DFT results

Crystal & Symmetry & System & Functional & Remark & Result & measured \\
\hline
CdI2-type magnesium iodide & - & - & PBE+D3(BJ) & - & lowest Γ-point phonon frequency excluding acoustic modes (imaginary reported as negative) 66.67 cm-1 & - \\
ordered In$_{0.5}$Ga$_{0.5}$Te & - & 2D slab & DFT (PBE) & - & average in-plane Young's modulus of the sheet 45.51 N/m & - \\
demicheleite-(Cl) (BiSCl) & Pnma & at 1.5 GPa & DFT-LDA & - & average electron effective mass 0.86 m_0 & - \\
Zn$_3$Zr & P6$_3$/mmc, hexagonal & - & DFT (PBE) & - & D(E) averaged from about 0.2 eV below to about 0.2 eV above E$_F$ 0.431 states/eV per atom & - \\
KO4Cl & F-43m & at 4.5 GPa & PBE+D3(BJ) & - & atomic volume 15.2 Å3/atom & KO4Cl (F-43m) at ambient pressure: volume 17.37 Å³/atom (diffraction) \\
ordered Hg$_{0.5}$Zn$_{0.5}$Se & R3m, rhombohedral & under biaxial strain of -1% in the (0001) plane & DFT (PBEsol) & - & strain energy 1.738 meV per atom; mean in-plane stress σ$_∥$ (positive = tensile) -0.933 GPa & - \\
trigonal antimony triiodide & - & at 2 gigapascals & PBE+D3(BJ) & - & lattice parameter a 7.160 Å; lattice parameter c 19.59 Å; ρ$_{calc}$ 5.755 g/cc; average nearest-neighbour interatomic distance 2.992 Å; minimum first-shell coordination distance d$_{min}$ of I 2.992 Å; distance from iodine to the furthest atom in its first coordination sphere 3.010 Å & SbI3 (BiI3 type, rhombohedral, R-3) at ambient pressure: a = 7.466, c = 20.89 Å (hexagonal axes); SbI3 (rhombohedral, R-3) at ambient pressure: density 4.92 g/cm³ (298 K) \\
ZnCoRuSi & F$\bar{4}$3m, cubic & at 6 gigapascals & DFT (PBE) & doubtful & total density of states (TDOS) at E$_F$ 1.205 states/eV per atom & - \\